- Cs2GeP2 (Ibam, No. 72), -3.6% equibiaxial strain in (100): HSEsol+SOC calculated smallest direct gap 2.274 eV, energy relative to the unstrained cell 16.66 meV/atom, mean in-plane stress, positive in tension -2.297 GPa
- NbInNa2O4 (I-42m, No. 121): HSE06 (remark: doubtful: it relaxed to a cell whose proportions differ from the given one's by over 8%) calculated smallest direct gap 3.797 eV, hole mass (harmonic mean over directions) 1.891 m_e
- LiO (P42/mnm, No. 136), pressure: 10 GPa: DD-RSH-CAM calculated smallest direct gap 9.197 eV [measured: LiO (P63/mmc) at ambient pressure: optical gap = 3.0 eV (powder, 295 K, UV/Vis diffuse reflectance)]
- SnGeO4 (Cmmm, No. 65): HSE06 calculated smallest direct gap 2.929 eV
- NbCuF6 (Fm-3m, No. 225): SCAN+rVV10 calculated smallest direct gap 0.649 eV
- ZnSn2Mg3O6 (Pm, No. 6): HSE06 calculated smallest direct gap 2.881 eV
- AcLaLi4K2As4 (C2/m, No. 12), +1% (001) biaxial strain, out-of-plane dimension fixed: r2SCAN calculated smallest direct gap 1.344 eV
- LiF2H (P63/mmc, No. 194): PBEsol calculated smallest direct gap 8.121 eV
- HfO2 (Pca21, No. 29), -1.5% strain applied along the [001] axis: r2SCAN0 calculated smallest direct gap 7.480 eV [measured: unstrained HfO2 (phase not stated): smallest direct gap = 5.9 eV]
- NbYO4 (I41/amd, No. 141), shear strain of +4.5% between the [100] and [001] directions: HSE06 calculated smallest direct gap 5.643 eV [measured: unstrained NbYO4 (C2/c): band gap = 4.1 eV (powder, absorption edge and luminescence excitation)]
- GaZn3ScSe6 (R3m, No. 160): PBE0 calculated smallest direct gap 0.891 eV
- W2InCsO8 (P-3m1, No. 164): HSE06 calculated smallest direct gap 6.401 eV
- cinnabar-type CdTe (P3121), +1% uniaxial strain along [1-100], other dimensions held: HSE06 calculated smallest direct gap 0.880 eV, energy relative to the unstrained cell 0.621 meV/atom, uniaxial stress, positive in tension 0.632 GPa [measured: unstrained CdTe (F-43m): band gap = 1.44 eV]
- Sn3Cd3S2Se4 (P-3m1, No. 164), constrained to the Pb3Sn3S2Se4 lattice: r2SCAN (remark: doubtful: the gap is so narrow that the bands may be crossed or inverted) calculated smallest direct gap 0.399 eV
- Ge7Si (P-43m, No. 215): PBEsol calculated smallest direct gap 0.339 eV
- Ba2LaTaSe6 (R-3): DSH calculated smallest direct gap 1.610 eV
- AlGaN2 (P4/mmm, No. 123), +2% (100) biaxial strain, out-of-plane dimension fixed: GLLB-SC calculated smallest direct gap 2.898 eV
- delafossite CuLaO2 (R-3m, No. 166): SCAN0 calculated smallest direct gap 4.861 eV
- Cd5S3Te2 (Imm2): HSEsol calculated smallest direct gap 0.984 eV
- Ba3Sr3As2PBr3 (Cm), +3.6% biaxial strain in the (010) plane: optB88-vdW calculated smallest direct gap 1.328 eV
- Hg2SbI2 (P-1, No. 2): rev-vdW-DF2 calculated smallest direct gap 1.570 eV
- PtRb2S2 (Immm, No. 71), constrained to the K2PtS2 lattice: r2SCAN calculated smallest direct gap 2.211 eV
- AlGaAsSb (Pmm2, No. 25), -2.4% (001) biaxial strain, out-of-plane dimension fixed: HSE06 calculated smallest direct gap 1.113 eV
- SnSiO4 (I-4, No. 82), pressure: 2.5 GPa: DD-RSH-CAM calculated smallest direct gap 8.113 eV